PbMoO3Se (Amm2) by DFT-PBE → density of states within about 0.2 eV of the Fermi level 0.245 states/eV per atom, largest spin moment on one atom 0.000 μB
As$_2$Be$_2$Mg (P$\bar{3}$m1) by DFT (LDA) → lattice constant a 3.736 Å, lattice constant c 6.343 Å, density 4.162 g/cm³, mean distance to the nearest neighbour 2.363 Å [experiment: a = 3.781 Å (Guinier powder X-ray diffraction)]
Na$_2$NbO$_6$Ta (Pmm2), pressurized to 9 GPa by DFT-PBEsol → volume 11.8 Å³/atom
Heusler Co2MnGa (Fm-3m) by DFT-PBEsol → volume 11.3 Å³/atom
anatase HfO$_2$ by DFT-r2SCAN (remark: doubtful) → hole mass (harmonic mean over directions) 1.109 m_e
Hf$_2$O$_8$SiTi (I$\bar{4}$m2) by DFT-PBEsol → electron effective mass 1.67 m_e
CrO$_6$Sr$_2$W (Fm$\bar{3}$m) by PET-OMat-S (machine-learned potential) → volume 12.8 Å³/atom
Ge$_3$Mo$_2$Nb$_2$Si$_5$ (Amm2) by MACE-MPA-0 (machine-learned potential) → bulk modulus 186 GPa
IrO$_4$Ta (Pmn2$_1$) by DFT-r2SCAN → density of states within about 0.4 eV of the Fermi level 0.326 states/eV per atom
GaSbSe$_2$Te, atomically thin sheet by DFT-PBEsol (remark: doubtful) → electron affinity 4.38 eV
Mo$_5$Ti (P4/mmm), uniaxial [100] strain of -2% by EAM (force field) → energy relative to the unstrained cell 6.152 meV/atom, uniaxial stress, positive in tension -6.179 GPa
Bi$_3$Pt$_2$Sb (P2$_1$) by DFT-PBEsol → mean distance from the Sb site to its 4 nearest neighbours 2.751 Å